Computed values

formula & symmetry & functional & remark & result & measured \\
\hline
Hf$_2$Re$_3$Fe & P6$_3$/mmc & r2SCAN meta-GGA & - & energy gain of the most stable spin configuration, collinear or otherwise, over ferromagnetic alignment 56 meV per magnetic atom & - \\
CuF2 & P42/n & r²SCAN+D4 & - & maximum on-site magnetic moment 0.74 Bohr magnetons; μ$_{0M}$ 0.00 T; energy change from FM to the most stable non-FM ordering -22 meV per magnetic atom & CuF2 (P21/c): ordered moment = 0.75 μB (for Cu, at 1.9 K, by neutron diffraction, on a powder) \\
Cs$_3$Fe$_2$Cl$_9$ & P-3m1 & r²SCAN+U+rVV10 & - & formation energy -1.7 eV/atom & - \\
Ba$_2$AgAuBi$_2$ & Pmmn & r2SCAN meta-GGA & - & magnetic moment per atom 0.0 μB per atom & - \\
Li$_9$Mn$_4$Ge$_3$O$_{16}$ & R3 & r2SCAN meta-GGA & - & magnetic moment per atom 0.5 μB per atom & - \\
12R-Cs$_2$NaAlF$_6$ & - & r2SCAN meta-GGA & - & crystallographic density D$_x$ 4.37 g/cc; formation energy with respect to competing phases -34 meV/atom; cohesive energy E$_c$ 4.57 eV/atom & - \\
ErMo$_2$O$_7$ & I4/mmm & r2SCAN meta-GGA & 4f moments left out & magnetic moment per atom 0.0 μB per atom & - \\
Li2BeGeO4 & Pc & r2SCAN meta-GGA & - & formation energy -2.4 eV/atom & - \\
ZrI3 & Pnnm & r²SCAN+D4 & - & crystallographic density D$_x$ 5.44 g/cc; formation energy with respect to competing phases 108 meV/atom & ZrI3 (hexagonal, P63/mcm): density = 5.18 g/cm³ \\
CsMnF$_4$ & P4/mbm & r²SCAN+U & - & crystallographic density D$_x$ 4.29 g/cc; formation energy with respect to competing phases 6 meV/atom & - \\
CsCrO2 & Pnma, No. 62 & r2SCAN meta-GGA & - & magnetic moment per atom 0.8 μB per atom & - \\
Ca2Ir3Al & P63/mmc & r2SCAN meta-GGA & - & crystallographic density D$_x$ 10.67 g/cc; formation energy with respect to competing phases -1 meV/atom; cohesive energy E$_c$ 5.50 eV/atom; electronic DOS g(E$_F$) 0.54 per eV per atom & - \\